Formula	Space group	Case	measured	Theory	Mean atomic volume [Å³ per atom]
Au8CuAgIn2	Pmmm	1 + 1 superlattice	-	GGA-PBEsol	17
CsRbAgCuTe2	P3m1	1 + 1 superlattice	-	HSE06	35
Mn₂NbNi₄Ta	P4/nmm	(2,2) superlattice	-	GGA-PBEsol	12
ordered GaP₀.₅As₀.₅	Cm	-	-	PET-OMAD-S (machine-learned potential)	21
CuMnNaSeTe	P3m1	(2,2) superlattice	-	SevenNet-0 (machine-learned potential)	24
Co₂CuMo₄Ni	Pmm2	(2,2) superlattice	-	r²SCAN+rVV10	13
O₂W	Pnma	-	O2W (P21/c): volume = 11.09 Å³/atom (diffraction)	GGA-PBEsol	12
Rh₂SiTi	I4/mmm	-	-	r²SCAN	14
C₂Cu₂N₂SSe	Pm	(1,1) superlattice	-	r²SCAN	18
ordered Hf₀.₅Zr₀.₅O₂	P2₁	(4,4) superlattice	-	r²SCAN	11
Pb2SeS	R-3m	2 + 2 superlattice	-	SevenNet-0 (machine-learned potential)	29
CuRu4	C2/m	-	-	r²SCAN	13